DFT results

Compound, Space group, System, Functional, Result, experiment
L10 CoPt, P4/mmm, -, PBEsol, density ρ 16.33 g/cm³; mean distance to the closest neighbouring atom 2.623 Å; unit-cell parameter a 2.656 Å; unit-cell parameter c 3.662 Å; shortest interatomic distance involving Pt 2.623 Å, "a = 2.691, c = 3.684 Å (diffraction); CoPt (phase not stated): density 15.74 g/cm³ (annealed, partially ordered)"
MgSnO2, P3m1, -, PBEsol, density ρ 4.788 g/cm³; mean distance to the closest neighbouring atom 2.055 Å; unit-cell parameter a 3.322 Å; unit-cell parameter c 6.349 Å; mean bond length between the Sn site and its 4 nearest neighbours 2.354 Å, -
La2Ag4LiMg, P4/mmm, -, r2SCAN, density ρ 6.511 g/cm³; mean distance to the closest neighbouring atom 3.129 Å; unit-cell parameter a 5.112 Å; unit-cell parameter c 7.226 Å; mean bond length between the Li site and its 8 nearest neighbours 3.133 Å, -
HfSi (hafnium monosilicide), Cmmm, started as Amm2, PBE, density ρ 9.715 g/cm³; mean distance to the closest neighbouring atom 2.723 Å; unit-cell parameter a 3.888 Å; b-axis lattice constant 4.764 Å; unit-cell parameter c 3.812 Å; shortest interatomic distance involving Hf 2.723 Å, HfSi (Pnma): density 10.28 g/cm³ (X-ray)
AlBSb2, R3m, -, r2SCAN, density ρ 4.901 g/cm³; mean distance to the closest neighbouring atom 2.398 Å; unit-cell parameter a 4.032 Å; unit-cell parameter c 20.30 Å; mean bond length between the Al site and its 4 nearest neighbours 2.596 Å, -
MgS (magnesium sulfide), P6_3mc, -, r2SCAN, density ρ 2.073 g/cm³; mean distance to the closest neighbouring atom 2.446 Å; unit-cell parameter a 4.008 Å; unit-cell parameter c 12.98 Å; mean bond length between the Mg site and its 4 nearest neighbours 2.448 Å, "MgS (NaCl type, Fm-3m): density 2.66 g/cm³"
Sc2MnS4, Fd-3m, +0.8% uniaxial strain along [001], PBE, density ρ 3.037 g/cm³; mean distance to the closest neighbouring atom 2.459 Å; minimum first-shell distance around Sc 2.588 Å; distance from scandium to the furthest atom in its first coordination sphere 2.595 Å; mean lateral strain ε_lat -0.288 %, "unstrained Sc2MnS4 (spinel, Fd-3m): density 3.03 g/cm³"
LiFeO2, I41/amd, -, PBE, density ρ 4.261 g/cm³; mean distance to the closest neighbouring atom 2.051 Å; unit-cell parameter a 5.877 Å; unit-cell parameter c 8.555 Å; mean bond length between the Fe site and its 6 nearest neighbours 2.041 Å, "LiFeO2 (cubic, Fm-3m): density 4.368 g/cm³ (single crystal)"
HfZr2GeO8, Pmm2, -, PBE, density ρ 6.880 g/cm³; mean distance to the closest neighbouring atom 2.018 Å; unit-cell parameter a 3.541 Å; b-axis lattice constant 3.560 Å; unit-cell parameter c 10.75 Å; mean bond length between the Ge site and its 4 nearest neighbours 1.979 Å, -
CuCo, P-6m2, -, PBE, density ρ 8.865 g/cm³; mean distance to the closest neighbouring atom 2.492 Å; unit-cell parameter a 2.492 Å; unit-cell parameter c 4.266 Å; mean bond length between the Cu site and its 12 nearest neighbours 2.532 Å, -
BaZr3O6, P4/mmm, -, PBEsol, density ρ 6.035 g/cm³; mean distance to the closest neighbouring atom 2.200 Å; unit-cell parameter a 4.126 Å; unit-cell parameter c 8.194 Å; d_avg (Zr site to first-shell neighbours) 2.436 Å, -
NiGa2S2Se2, C2, -, PBEsol, density ρ 4.749 g/cm³; mean distance to the closest neighbouring atom 2.268 Å; unit-cell parameter a 7.515 Å; b-axis lattice constant 10.38 Å; unit-cell parameter c 5.256 Å; cell angle beta (conventional cell) 134.2 deg, -